When InAs (F-43m) is measured, the shear modulus is 28 GPa and the Young's modulus is 74 GPa.
Q: What does PET-OMAD-S (machine-learned potential) give for wurtzite indium(III) arsenide (P63mc)?
A: The isotropic shear modulus μ (Hill approximation) is 24.31 GPa, the E_Hill is 63.15 GPa, the second-order elastic constant C11 is 86.50 GPa, the second-order elastic constant C12 is 39.99 GPa, the second-order elastic constant C13 is 29.89 GPa and the second-order elastic constant C33 is 98.68 GPa.

Task: estimate the LDA result for TaW2N3 (P-6m2) ((0001) in-plane biaxial strain of -1%).
Answer: mean density of states in a window of roughly ±0.2 eV centred on EF 0.393 states/eV per atom, strain-induced change in total energy 4.842 meV/atom and average in-plane stress (σxx + σyy)/2 (tensile > 0) -7.536 GPa

Q: What does rev-vdW-DF2 give for W3VS5Se3 (P3m1)?
A: The V/N is 18.7 Å³/atom.

Task: estimate the PBE result for Sr2CaTi2O7 (I4mm) (-0.75% uniaxial strain along [001]).
Answer: V/N 12.9 Å³/atom

Task: estimate the PET-OMAD-S (machine-learned potential) result for CdRuPAs (R3m).
Answer: heat of formation 0.06 eV atom⁻¹

Q: What does PBEsol give for WAs2O7 (P21/c) ((010) in-plane biaxial strain of +2.4%) (remark: doubtful)?
A: The orientationally averaged effective hole mass (harmonic average) is 2.959 m_e.

Q: What does PBE give for InNaO (P4/mmm) ((001) in-plane biaxial strain of -0.75%)?
A: The V/N is 17.3 Å³/atom.

In the lab, RuAs2 (Pnnm) shows a volume of 16.61 Å³/atom (diffraction).
Task: estimate the PET-MAD-S 1.6 (machine-learned potential) result for löllingite-type ruthenium diarsenide.
Answer: V/N 16.9 Å³/atom

Q: What does PBEsol give for RuIr (P-6m2)?
A: The V/N is 13.7 Å³/atom.

Task: estimate the LDA result for PbGe4Se2Te3 (I4mm).
Answer: V/N 26.2 Å³/atom

Q: What does GFN1-xTB (tight binding) give for ordered Ge0.8Si0.2 (Imma) ((010) in-plane biaxial strain of -3%)?
A: The V/N is 23.1 Å³/atom.

Task: estimate the PBE result for La2SO6 (C2/c).
Answer: V/N 14.0 Å³/atom